Simulation summary

1. barium-I: revTPSS (remark: doubtful) average v_F 3.476 10⁵ m/s
2. Ti (Fm-3m): DFT-PBEsol density ρ 4.792 g/cc, mean NN distance 2.863 Å, a-axis lattice constant 4.048 Å, average Ti-site bond length (12 nearest neighbors) 2.863 Å; vs measured: Ti (fcc, Fm-3m): a = 4.116 Å (film, nanostructure, nanocrystalline, ECR plasma sputtered on NaCl, X-ray and electron diffraction); Ti (α, hcp, P63/mmc): density 4.51 g/cm³ (293 K)
3. cubic strontium iodide (SrI2) (Fm-3m, #225): hybrid DFT (HSE06) theoretical lowest direct bandgap 3.991 eV
4. Fe2ZrSi2 (I4/mmm): PET-OMAD-S (machine-learned potential) (remark: without LO-TO splitting) highest optical phonon frequency at Γ 464 1/cm
5. InAl2N2Sb (I-4m2): DFT-PBEsol cell volume per atom 17.0 Å^3/atom
6. cubic PdNa (Fd-3m, #227): DFT (r2SCAN) theoretical band gap 0.00 eV
7. rocksalt calcium selenide (Fm-3m, #225), (001) plane strained biaxially by -2%: DFT-PBEsol reciprocal of the direction-averaged inverse hole effective mass 0.367 m0, strain energy E_s 9.168 meV atom⁻¹, mean biaxial stress (tension positive) -3.005 GPa
8. hexagonal NbHfN2 (P-6m2, #187): DFT (r2SCAN) formation energy from the elements -1.54 eV atom⁻¹
9. orthorhombic iron diarsenide (FeAs2) (Pnnm, #58), +3% uniaxial deformation along [100], cell otherwise fixed: GW (G0W0 from PBEsol) theoretical lowest direct bandgap 0.560 eV
10. rutile tin dioxide (P4_2/mnm, #136), +1% [001] uniaxial strain: DFT-PBEsol a-axis lattice constant 4.756 Å, length of lattice vector c 3.249 Å, density ρ 6.812 g/cc, mean NN distance 2.062 Å, d_min(O–first shell) 2.062 Å, maximum distance from O to its first-shell neighbors 2.081 Å; vs measured: unstrained SnO2 (tetragonal, P42/mnm): a = 4.742, c = 3.189 Å (powder, XRD Rietveld refinement), density 6.9 g/cm³
11. rhombohedral potassium lanthanum sulfide (KLaS2) (R-3m, #166): PBEsol+D3(BJ) theoretical lowest direct bandgap 2.644 eV
12. TiTaW2 (P4/mmm): PET-OMAD-S (machine-learned potential) (remark: without LO-TO splitting) highest optical phonon frequency at Γ 269 1/cm
13. CaB2SnO6 (R-3): DFT-PBE cell volume per atom 11.4 Å^3/atom; vs measured: volume 10.96 Å³/atom (diffraction)
14. zincblende indium nitride: DFT-PBEsol isotropic Poisson ratio (VRH) 0.327, longitudinal sound velocity v_l (polycrystalline) 5.458 km s⁻¹, transverse sound velocity v_t of the polycrystalline aggregate 2.767 km s⁻¹, θ_D from the mean sound velocity 370.2 K; vs measured: InN (wurtzite, P63mc): Debye temperature 660 K (calorimetric, calorimetry)
15. TiRu3Al2 (P-3m1): DFT-PBEsol resistivity–mean free path product in the basal plane 10.22 10⁻¹⁶ Ω m², (ρλ)_c 11.20 10⁻¹⁶ Ω m², isotropic Poisson ratio (VRH) 0.286, longitudinal sound velocity v_l (polycrystalline) 6.725 km s⁻¹, transverse sound velocity v_t of the polycrystalline aggregate 3.679 km s⁻¹, θ_D from the mean sound velocity 512.9 K
16. zincblende cadmium selenide (F-43m, #216): DFT (LDA) cell volume per atom 27.3 Å^3/atom; vs measured: CdSe (P63mc): volume 28.05 Å³/atom (diffraction)
17. tetragonal GaB2N2P (I-4m2, #119), (001) plane strained biaxially by +2.4%: DFT (r2SCAN) (remark: doubtful) effective mass of electrons 0.42 m0
18. cubic Ir3Ag (Pm-3m, #221): PET-OMAD-S (machine-learned potential) cell volume per atom 14.6 Å^3/atom
19. β-silicon carbide, +2% [110] uniaxial strain: PET-OMat-S (machine-learned potential) cell volume per atom 10.6 Å^3/atom; vs measured: unstrained SiC (F-43m): volume 10.35 Å³/atom (diffraction)
20. tetragonal AlBN2 (P-4m2, #115): DFT-PBEsol K_0 270 GPa
21. rocksalt titanium nitride (Fm-3m, #225): DFT-PBEsol K_0 301 GPa; vs measured: bulk modulus 318 GPa (rock-salt)
22. tetragonal AlCoRhHf (P4mm, #99): DFT-PBEsol (remark: doubtful) bare c-axis plasma frequency ω_p,c 2.422 eV
23. Mo (Im-3m): DFT-PBE cell volume per atom 15.8 Å^3/atom; vs measured: volume 15.57 Å³/atom (diffraction)
24. CaAl2Si2-type Mg2BaAs2: HSE06@PBE theoretical lowest direct bandgap 2.228 eV